Compound  Space group  System  Method  Remark  Result  measured
tetragonal Bi₃S₃O₂  I4/mmm, No. 139  +3% uniaxial deformation along [100], cell otherwise fixed  rVV10  without LO-TO splitting  top zone-centre optical mode 479 cm⁻¹  -
orthorhombic Al₆P₃As₂Sb  Pmm2, No. 25  in the Ga₆P₃As₂Sb lattice  HSEsol  -  calculated energy gap 1.2 eV  -
cubic Li₂TlP  Fm3̄m, No. 225  -  HSE  doubtful: the gap is so narrow that the bands may be crossed or inverted  calculated Eg (direct) 0.136 eV  -
triclinic CuSeO₃  P1̄, No. 2  4 GPa  HSE06+D3(BJ)  not the ground state  magnetic moment per atom 0.2 μB per atom  CuSeO3 (Pnma) at ambient pressure: saturation moment per atom 0.16 μB (powder, SQUID magnetometry in 1 T)
trigonal Te₄As₃PI₄  P3m1, No. 156  [11̄00] axis strained uniaxially by +0.8%  r2SCAN+D3(BJ)  -  unit cell dimension a 8.077 Å; c-axis lattice parameter 6.724 Å; theoretical density 5.596 g/cm3; average nearest-neighbor distance ⟨dNN⟩ 2.803 Å; min. P–1NN distance 2.641 Å; maximum first-shell bond length around phosphorus 2.648 Å  -
orthorhombic Ba₂CaS₃  Immm, No. 71  -  GGA-PBEsol  -  average volume per atom 29 Å3/atom  -
rhombohedral K₃RbMgAs₂  R3m, No. 160  -  GGA-PBEsol  -  average volume per atom 39 Å3/atom  -
orthorhombic Pt₃Mg  Cmmm, No. 65  -  rev-vdW-DF2  -  transverse acoustic velocity vT in polycrystalline form 2.202 km/s; θD from elastic constants 295.5 K  -
tetragonal ZrScSb  P4/nmm, No. 129  -  GGA-PBEsol  -  calculated energy gap 0.0 eV  -
Cu2HgGeSe2Te2  Fmm2  -1.6% biaxial strain in the (010) plane  GGA-PBEsol  -  N(E) within ~0.2 eV of EF 0.077 states/eV per atom; strain energy 4.062 meV/atom; average in-plane stress (tensile positive) -1.638 GPa  -
hexagonal VSn  P6/mmm, No. 191  -  LAK  -  calculated energy gap 0.0 eV  -
tetragonal SrTa₂O₆  P4/mmm, No. 123  -  r2SCANh  -  calculated Eg (direct) 4.011 eV  SrTa2O6 (orthorhombic, Pnma): band gap 4.4 eV